SiC (P3m1, #156), biaxially strained by +0.75% in the (0001) plane
functional: PBE
static dielectric constant κ: 11
experiment: unstrained SiC (phase not stated): static permittivity = 10.03

CuPt-ordered Ga2PAs (R3m, #160)
functional: revPBE+D3(BJ)
theoretical band gap: 0.7 eV
experiment: Ga2PAs (alloy, F-43m): band gap = 2.0 eV (300 K)